Simulation summary

At the GGA-PBEsol level, LiTiO2 in P4/mmm shows a volume of 8.5 Å³/atom.
At the PET-OMAD-S (machine-learned potential) level, a two-dimensional crystal of MoSSe (under an in-plane biaxial strain of -1%) (remark: without LO-TO splitting) shows a maximum zone-center phonon frequency (no LO-TO splitting) of 435 cm⁻¹.
Experiment gives ZnNa2Ge (Cmcm) a volume of 23.45 Å³/atom (167 K, diffraction). According to GGA-PBE, orthorhombic ZnNa2Ge in Cmcm, no. 63 has a volume of 23.7 Å³/atom.
According to GGA-PBE, a sheet of MoS3 (-0.75% uniaxial strain along a shortest lattice vector) (remark: doubtful: the cells may differ in a second way, such as a distortion that only some of them made, so their differences needn't come from the stated change) has a hole effective mass mh* harmonically averaged over directions of 7.041 mₑ and a strain energy of 0.345 meV/atom.
According to r²SCAN, Cs2AgAlF6 in Fm-3m has a calculated band gap of 4.13 eV.
According to PET-OMat-S (machine-learned potential), monoclinic TlGaIn2Sb4 in Pm, no. 6 (remark: without LO-TO splitting) has a maximum zone-center phonon frequency (no LO-TO splitting) of 184 cm⁻¹.
At the HSE06@PBE level, MgSnZn4O6 in P3m1 shows a calculated lowest direct bandgap of 1.324 eV.
At the LDA level, monoclinic Ti2ZrVN4 in C2/m, no. 12 shows a density of states within about 0.2 eV of the Fermi energy of 0.458 states/eV per atom, a spin polarization around the Fermi energy of -3.45 % and a largest on-site spin moment of 0.666 μ_B.
At the GGA-PBE level, tetragonal TiPbO3 (+1.5% biaxial strain parallel to (001)) (remark: doubtful: it relaxed to a cell whose proportions differ from the given one's by over 8%) shows a calculated lowest direct bandgap of 2.830 eV.
According to vdW-DF-C09, tetragonal PdCu2H2 in I4/mmm, no. 139 has a formation energy per atom of 0.02 eV/atom.
According to GGA-PBE, rock-salt AgCl in Fm-3m, no. 225 has a hole effective mass mh* harmonically averaged over directions of 0.732 mₑ.
At the PET-OMat-S (machine-learned potential) level, orthorhombic NiCoSi2 in Pmn2_1, no. 31 (+1% biaxial strain parallel to (100)) shows a strain energy of 1.171 meV/atom and an average of the two in-plane principal stresses (tension taken as positive) of 1.695 GPa.
At the GGA-PBEsol level, pyrochlore Os2Cd2O7 (uniaxially strained by -2% along [111]) shows a volume of 11.9 Å³/atom.
At the HSE level, tetragonal Hf2InKO6 in P4/mmm, no. 123 shows a calculated lowest direct bandgap of 1.759 eV.
According to LDA, monoclinic SnCdO2 in Pm, no. 6 (remark: doubtful: it includes the strain energy of another functional's geometry) has a formation energy per atom of -1.17 eV/atom.
According to SevenNet-l3i5 (machine-learned potential), monoclinic AgCoAs4 in P2_1/c, no. 14 has a volume of 18.3 Å³/atom.
At the GGA-PBEsol level, monoclinic WSnS5 in C2, no. 5 (strained +1.5% in shear between [010] and [100]) (remark: doubtful: the cells may differ in a second way, such as a distortion that only some of them made, so their differences needn't come from the stated change) shows an average nearest-neighbor distance of 2.289 Å, a minimum distance from Sn to its nearest neighbors of 2.398 Å and a maximum distance from Sn to its first-shell neighbors of 2.457 Å.
According to GGA-PBE, orthorhombic In4Te3S in Cmmm, no. 65 has a formation energy per atom of -0.31 eV/atom.
According to PET-OMat-S (machine-learned potential), MoNbN in P3m1 has a C44 of 51.77 GPa, a νH of 0.341, a polycrystalline longitudinal sound velocity of 6.242 km/s, a shear sound speed (polycrystalline) of 3.064 km/s and a Debye temperature (elastic) of 432.8 K.
According to GGA-PBEsol, a sheet of NiBr2 has a largest on-site spin moment of 1.384 μ_B.
According to GGA-PBE, Zn5Se4Te in I-4m2 has a unit-cell parameter a of 4.127 Å, a cell parameter along the c axis of 29.04 Å, a crystal density of 5.172 g cm⁻³, an average nearest-neighbor distance of 2.511 Å, a minimum distance from Te to its nearest neighbors of 2.629 Å and a maximum distance from Te to its first-shell neighbors of 2.629 Å.
According to WC, B1 TaC has a density of states within about 0.2 eV of the Fermi energy of 0.317 states/eV per atom and an average Fermi velocity of 9.525 10⁵ m/s.
According to WC, tetragonal PdFeTiSi2 in I-4m2, no. 119 has a calculated band gap of 0.00 eV.
According to GGA-PBE, hexagonal NiLaP in P6_3/mmc, no. 194 has a unit-cell parameter a of 4.024 Å and a cell parameter along the c axis of 16.41 Å.